Computed values

We ran MACE-MPA-0 (machine-learned potential) on Ti5WRe4 [P4/mmm, #123] (under an applied pressure of 4 GPa) and found that its bulk modulus B is 254 GPa.
We ran r2SCAN+D3(BJ) on Bi2Te3 [C2/m] and found that its bulk modulus B is 27 GPa. Measurements on Bi2Te3 (R-3m) find a bulk modulus of 28.1 GPa (powder, equation-of-state fit below 3.2 GPa).
We ran hybrid DFT (HSE06) on Mo3Au2 [I4/mmm] and found that its bulk modulus B is 184 GPa.
We ran MACE-MPA-0 (machine-learned potential) on bridgmanite (MgSiO3) [Pnma] and found that its bulk modulus B is 236 GPa. In the lab, MgSiO3 (Pnma) shows a bulk modulus of 245 GPa (orthorhombic perovskite, Brillouin spectroscopy).
We ran r2SCAN+rVV10 on NaNCO [Cmcm, #63] (fixed AgNCO cell) and found that its bulk modulus B is 26 GPa.
When NbTi3P2 [I4mm, #107] is calculated with DFT (r2SCAN), the bulk modulus B is 174 GPa.
When VCo3 [I4/mmm, #139] is calculated with PET-OMat-S (machine-learned potential), the bulk modulus B is 198 GPa.
We ran DFT (PBEsol) on Sc4PtAuAg6 [I4mm, #107] and found that its bulk modulus B is 115 GPa.
We ran DFT (PBEsol) on NaTe [P63/mmc, #194] (under an applied pressure of 0.5 GPa) and found that its bulk modulus B is 27 GPa.
We ran DFT (r2SCAN) on MgIn2SnN4 [I-42m] (on the lattice of MgIn2GeN4) and found that its bulk modulus B is 192 GPa.
When Hg4Sn4PNAs6 [P1, #1] is calculated with SevenNet-0+D3(BJ) (machine-learned potential), the bulk modulus B is 48 GPa.
We ran DFT (r2SCAN) on Fe3Au8 [C2/m, #12] (fixed Fe3Pd8 cell) and found that its bulk modulus B is 297 GPa.
When Rh5TlAl4 [P4/mmm, #123] is calculated with PET-OMat-S (machine-learned potential), the bulk modulus B is 166 GPa.
When Sc4Ag2TlAl [R-3m, #166] is calculated with PET-OMat-S (machine-learned potential), the bulk modulus B is 74 GPa.
When Y3PS2 [C2/m] (C2/m order) is calculated with MACE-MPA-0 (machine-learned potential), the bulk modulus B is 84 GPa.
When TaCo4Al5 [P4/mmm, #123] is calculated with DFT (r2SCAN), the bulk modulus B is 190 GPa.
We ran DFT (PBEsol) on VRu3 [Pm-3m, #221] and found that its bulk modulus B is 304 GPa.
When BaCaSbH [P63mc, #186] is calculated with DFT (PBEsol), the bulk modulus B is 28 GPa.
When Ba2Pt2Pd2Sb3 [I-4m2] is calculated with PET-MAD-S 1.6 (machine-learned potential), the bulk modulus B is 80 GPa.
When RbAlAsH [P63mc, #186] is calculated with DFT (r2SCAN), the bulk modulus B is 38 GPa.
We ran SevenNet-l3i5 (machine-learned potential) on Ni3Ag [Pmm2, #25] and found that its bulk modulus B is 166 GPa.
When Y3Cd2Al7 [R-3m] is calculated with PET-MAD-S 1.6 (machine-learned potential), the bulk modulus B is 74 GPa.
When LaNi4Al3 [R-3m] is calculated with PET-OMat-S (machine-learned potential), the bulk modulus B is 107 GPa.
We ran DFT (r2SCAN) on GaGe [F-43m, #216] (fixed SnGe cell) and found that its bulk modulus B is 17 GPa.